First-principles data

Mn3CoAl4 (space group P4/mmm, no. 123)
functional: r²SCAN
magnetic moment on the cobalt atom: -0.60 Bohr magnetons

NiPtRhO6 (space group P-31c)
functional: r2SCAN+U
magnetic moment on the nickel atom: -1.61 Bohr magnetons
magnetic moment on the platinum atom: 0.23 Bohr magnetons
magnetic moment on the rhodium atom: 0.73 Bohr magnetons
magnetic moment on the oxygen atom: 0.23 Bohr magnetons

Ca3Sc2NpN6 (space group C2/m, no. 12)
functional: r²SCAN
magnetic moment on the neptunium atom: 1.14 Bohr magnetons

kagome Fe3Sn2
functional: r²SCAN
magnetic moment on the iron atom: 2.64 Bohr magnetons
experiment: ordered moment 2.1 μB (single crystal, for Fe, 5 K, saturation magnetization per Fe)

LaGdV2O8 (space group I-4m2, no. 119)
functional: r²SCAN
magnetic moment on the gadolinium atom: 6.90 Bohr magnetons

Mn6OF11 (space group C2)
functional: r2SCAN+U
magnetic moment on the oxygen atom: -0.05 Bohr magnetons

Li2MnTi2S6 (space group C2/m, no. 12)
functional: r²SCAN
magnetic moment on the manganese atom: 4.16 Bohr magnetons
magnetic moment on the titanium atom: 0.16 Bohr magnetons

VRh2Pt4 (space group C2/m)
functional: r²SCAN
magnetic moment on the vanadium atom: 0.13 Bohr magnetons
magnetic moment on the rhodium atom: -0.04 Bohr magnetons

LaCeS2F2 (space group P4mm, no. 99)
functional: r²SCAN
magnetic moment on the cerium atom: 0.96 Bohr magnetons

TiTaFe4 (space group P-3m1)
functional: r²SCAN
magnetic moment on the titanium atom: -0.97 Bohr magnetons
magnetic moment on the tantalum atom: -0.32 Bohr magnetons

Rb2PbPuBr8 (space group P2/m, no. 10)
functional: r2SCAN+U
magnetic moment on the plutonium atom: 4.05 Bohr magnetons

URu6P4 (space group P-6m2, no. 187)
functional: r²SCAN
magnetic moment on the uranium atom: 1.78 Bohr magnetons